Calculated properties

PBE+SOC predicts that HgZnSe₂ (space group P3m1) (at 1 GPa) has a volume of 26.5 Å³ per atom.

GGA-PBEsol gives FeCo3PtNi3 (space group Pmm2) a volume of 11.2 Å³ per atom.

When BaCl2 (Fm-3m) is measured, the volume is 32.95 Å³/atom (diffraction). PET-MAD-S 1.6 (machine-learned potential) gives cubic BaCl2 (space group Fm-3m) a volume of 32.9 Å³ per atom.

GGA-PBEsol gives BST 50/50 (space group Amm2) (+1% biaxial strain in the (001) plane) a volume of 12.4 Å³ per atom.

GGA-PBEsol gives MgCdZn₃Se₅ (space group R3m) a volume of 24.3 Å³ per atom.

DFT-LDA predicts that Y₂ScInN₄ (space group P2/m) has a volume of 12.9 Å³ per atom.

GGA-PBEsol gives FePd₂Pt (space group Pmmm) a volume of 14.1 Å³ per atom.

PBE+D3 gives Ge3Si3N8 (space group P-6) a volume of 11.5 Å³ per atom.